Calculated properties

According to PBE+D3(BJ), a free-standing 2D crystal of GeScSbSe4 (R3m) (2L) has a cleavage energy of 0.41 J/m².
According to PBEsol, the (0001) surface of hcp Co (P63/mmc) (5.9 Å film) has a work function of 5.15 eV. Measurements on it find a work function of 5.1 eV (hcp, (0001) face, 300 K, photoemission).
At the HSE06@PBE level, the (100) surface of cotunnite (PbCl2) (Pnma) (15.1 Å film) shows a calculated smallest direct gap of 3.926 eV. As measured, bulk PbCl2 (orthorhombic, Pnma) has a band gap of 4.86 eV (5 K, from n=1 and n=2 excitons, assumed hydrogenic, exciton series).
At the PBE level, a EuMnO2(11-20) slab (R-3m) (slab thickness = 3.4 Å) (remark: not the ground state; doubtful) shows a density of states within about 0.2 eV of the Fermi level of 0.695 states/eV per atom and a spin polarisation near the Fermi level of 77.64 %.
According to PET-OMAD-S (machine-learned potential), Mo3WSi8 (Immm) has an energy of formation of -0.56 eV per atom.
According to PBEsol, a Rb_i (q = 0) center in Cs2Rb2Cl3Br (Pmm2) (32-atom simulation cell, +0.8% equibiaxial strain parallel to (100), a {110} plane of the underlying tetragonal lattice) (remark: doubtful: the moment doesn't fit the electron count, so bands are partly filled on this k-mesh) has a net spin moment of the cell of 0.750 μB and a largest spin moment on one atom of 0.031 μB.
According to PBEsol, a Se_Te (q = 0) center in TeSe2 (P43212) (periodic cell with 24 atoms) has a calculated widest gap near the Fermi level of 0.449 eV and a calculated gap between filled and empty levels of 0.449 eV.
At the PBEsol level, MgCd3Zn4O8 (Cm) shows a lattice constant a of 11.85 Å, a lattice constant b of 6.705 Å and a lattice constant c of 5.329 Å.
According to PBE, a neutral Mn vacancy in MnCoF4 (Cmm2) (24-atom cell, from the pure elements) (remark: doubtful) has a defect formation energy of 2.53 eV.
At the r2SCAN+SOC level, Au5CuSn6 (R-3) shows a density of states within about 0.4 eV of the Fermi level of 0.328 states/eV per atom.
According to PBEsol, a V_Sc (q = 0) center in MgCu2-type ScNi2 (periodic cell with 24 atoms) has a density of states within about 0.4 eV of the Fermi level of 0.874 states/eV per atom.
According to PBE, a Hf_Ta center (5-fold site) in TaNbO5 (Pmm2) (1/4 substitution) (remark: doubtful) has a net spin moment of the cell of 0.257 μB and a largest spin moment on one atom of 0.023 μB.
According to PBEsol, rocksalt MgS (Fm-3m) has a lattice constant a of 5.178 Å, a density of 2.696 g/cm³, a mean distance to the nearest neighbour of 2.589 Å and a shortest distance between two atoms of 2.589 Å. As measured, it has a = 5.2 Å (cubic, 298 K) and a density of 2.68 g/cm³ (cubic, 298 K).
According to PBE, an ordered Mg0.5Zn0.5Te(11-20) slab (P3m1) (slab thickness = 11.2 Å) has an electron affinity of 3.46 eV.
According to PBE, a fluorite-type AuGa2(1 1 1) slab (slab thickness = 10.7 Å) has a work function of 4.17 eV.
At the PBE level, an InAl2P3(0 1 0) slab (Imm2) (slab thickness = 17.8 Å) (remark: doubtful: it includes the strain energy of another functional's geometry) shows a surface energy of 0.89 J/m².
According to PBE+D3(BJ), GaS (R-3m) has a calculated smallest direct gap of 1.516 eV. In experiments on GaS (3-layer polytype, R-3m), the band gap is 2.55 eV (film, room-temperature photoluminescence).
According to PBEsol, a (110) film of Sc2PtZn (about 9 Å thick) has a lattice constant a of 4.627 Å, a lattice constant b of 6.544 Å, a mean distance to the nearest neighbour of 2.707 Å and a height between the outermost atoms of 7.165 Å.
At the PBEsol level, a S_Se (q = 0) center (site 3 of 3) in Cd2Zn2SSe3 (Pm) (32-atom simulation cell, with respect to the elemental phases) shows a defect formation energy of -0.10 eV.
According to PBEsol, an OsO2(0 0 1) slab (P42/mnm) (slab thickness = 8.0 Å) has a surface energy of 2.35 J/m².
At the MACE-MPA-0 (machine-learned potential) level, Ba2TiRuO6 (P4/mmm) shows an elastic constant C44 of 89.82 GPa, a highest zone-centre vibration of the computed cell of 560.5 cm⁻¹, a Poisson's ratio (Hill average) of 0.290, a longitudinal speed of sound in a polycrystal of 6.435 km/s, a transverse speed of sound in a polycrystal of 3.501 km/s and an elastic Debye temperature of 490.8 K.
According to r2SCAN, a neutral Se vacancy (4-fold site) in Ti3Se4 (P63/m) (28-atom cell, Se-rich) (remark: doubtful: it includes the strain energy of another functional's geometry) has a defect formation energy of 3.98 eV.
According to PBE, TiNbO4 (Cmmm) has a volume of 11.4 Å³ per atom.
According to PBEsol, a TiGeSi(1 1 0) slab (F222) (slab thickness = 8.4 Å) has a density of states within about 0.2 eV of the Fermi level of 0.568 states/eV per atom.
At the PET-MAD-S 1.6 (machine-learned potential) level, a V_N (q = 0) center in CaN2 (I4/mmm) (nitrogen-rich, 24 atoms/cell) shows a defect formation energy of 0.41 eV.
According to PBEsol, the (110) surface of TiTaNb2C4 (P4mm) (11.1 Å film) has a surface energy of 1.78 J/m².
According to PBEsol, a Bi_Ti center (site 1 of 2) in HfTi2NbN4 (P3m1) (1/8 substitution) has a density of states within about 0.4 eV of the Fermi level of 0.402 states/eV per atom.
According to PBEsol0, ordered Hf0.25Ti0.75O2 (P2/m) has a calculated widest gap near the Fermi level of 4.268 eV and a calculated gap between filled and empty levels of 4.268 eV.
At the LDA level, a V_Ge (q = 0) center (site 1 of 2) in SnPbGe2Se4 (Pm) (periodic cell with 32 atoms) shows a calculated widest gap near the Fermi level of 0.428 eV and a calculated gap between filled and empty levels of 0.000 eV.
At the MACE-MPA-0 (machine-learned potential) level, a RhPd2(1 0 0) slab (C2/m) (slab thickness = 20.2 Å) shows a surface energy of 1.69 J/m².
According to LDA, the (010) surface of InAl2GaAs3Sb (Cm) (8.3 Å film) has an electron affinity of 4.09 eV.
According to HSE06@PBE, the (11-20) surface of Al2AsSb (P3m1) (10.4 Å film) has an ionization potential of 5.31 eV.